Computed values

## ordered Zr$_{0.5}$Ti$_{0.5}$N (P4/mmm, no. 123), (110) surface plane, 8.8 Å thick
vdW-DF results
work function: 2.09 eV

## LiFeP (P4/nmm), (100) surface, 9.1 Å film
PBEsol results
remark: doubtful
work function: 4.29 eV

## RhCo (R-3m, no. 166), (10-10) surface plane, 5.3 Å thick
PBE results
work function: 4.62 eV

## Ru2PtNi (P3m1), (11-20) surface, 6.7 Å film
LDA results
work function: 4.76 eV

## ZnSiPAs (R3m, no. 160), (11-20) surface plane, 9.7 Å thick
PBE results
work function: 4.87 eV

## Pd$_{4}$Se (P-42$_{1}$c, no. 114), (001) surface plane, 8.5 Å thick
r2SCAN results
work function: 4.77 eV

## AuPt (P4/mmm, no. 123), (110) surface plane, 5.9 Å thick
PBE results
work function: 5.62 eV

## C, point defect Li$_{C}$ in a sheet, 2.08% Li doping
PBE results
remark: doubtful
work function: 4.42 eV

## Hf$_{2}$TiC$_{3}$ (Immm, no. 71), (001) surface plane, 14.3 Å thick
r2SCAN results
work function: 3.43 eV

## B2 YRh (Pm-3m), (110) surface, 12.0 Å film
PBE results
work function: 3.56 eV

## face-centered tetragonal In, (100) surface plane, 15.4 Å thick
r2SCAN results
work function: 3.94 eV
measured: In (I4/mmm): work function 4.12 eV

## VO$_{2}$, (100) surface slab, approximately 11 Å thick
LDA results
work function: 6.03 eV

## ZrBeSi (P63/mmc), (11-20) surface, 7.4 Å film
revTPSS results
work function: 4.50 eV

## TiSi (Cmmm, no. 65), (100) surface plane, 7.2 Å thick
LDA results
work function: 4.13 eV

## PtNiAl$_{2}$ (Pmn2$_{1}$, no. 31), (100) surface plane, 4.1 Å thick
PBE+rVV10L results
work function: 4.76 eV

## LaScTe (P4/nmm, no. 129), (100) surface plane, 8.9 Å thick
r2SCAN results
work function: 3.10 eV